Simulation summary

C₂₀H₂₆Cl₆N₆O₄Pu (#2) | DFT-HSE06 | calculated energy band gap 2.71 eV
C8H16Au2N8Zn (C2/m) | DFT-HSE06 | calculated energy band gap 2.71 eV
AgV₂Te₄ (#141) | DFT-HSE06 | calculated energy band gap 0.00 eV
K₂Sn₂S₃ (#199) | DFT-HSE06 | calculated energy band gap 1.54 eV
FePd₃ (#59) | DFT-r2SCAN | calculated energy band gap 0.00 eV; vs experimental value: FePd3 (Pm-3m): band gap 0 eV (a metal, no gap)
Y₂InNpO₈ (#65) | DFT-HSE06 | calculated energy band gap 2.80 eV
CaPt5P (P4/mmm) | DFT-r2SCAN | calculated energy band gap 0.00 eV
BaSbO₃ (#12) | DFT-HSE06 | calculated energy band gap 1.51 eV; vs experimental value: BaSbO3 (breathing-distorted cubic perovskite, Fm-3m): smallest direct gap 2.54 eV (powder, 300 K, diffuse reflectance spectroscopy)
FrLiAmO3 (Cmcm) | DFT-HSE06 | calculated energy band gap 1.18 eV
LaAu9Zn3 (C2/m) | DFT-HSE06 | calculated energy band gap 0.00 eV
SrBi₂ZrO₆ (#146) | DFT-HSE06 | calculated energy band gap 4.22 eV
AuSbSe₂ (#166) | DFT-HSE06 | calculated energy band gap 0.87 eV
Sr₂ZnRuO₆ (#87) | DFT-HSE06 | calculated energy band gap 0.48 eV
Sc3Cu3GeSi2 (P-62m) | DFT-HSE06 | calculated energy band gap 0.00 eV
FrH2 (C2/m) | DFT-HSE06 | calculated energy band gap 3.20 eV
La4CoPd3 (Pmm2) | DFT-r2SCAN | calculated energy band gap 0.00 eV
Hf₂TiNi₃ (#59) | DFT-r2SCAN | calculated energy band gap 0.00 eV
EuPd₂Cu₃ (#191) | DFT-r2SCAN | calculated energy band gap 0.00 eV
FrFeI₃ (#15) | DFT-HSE06 | calculated energy band gap 3.34 eV
Cs₂SnIBrCl₂ (#107) | DFT-HSE06 | calculated energy band gap 2.03 eV
RbAgCmTe3 (Cmcm) | r2SCAN+rVV10 | calculated energy band gap 0.00 eV
C7H11N3O3 (P-1) | DFT-HSE06 | calculated energy band gap 2.75 eV
KS₂F₉ (#2) | DFT-HSE06 | calculated energy band gap 5.57 eV
Pt2RhIn (P4/mmm) | DFT-HSE06 | calculated energy band gap 0.00 eV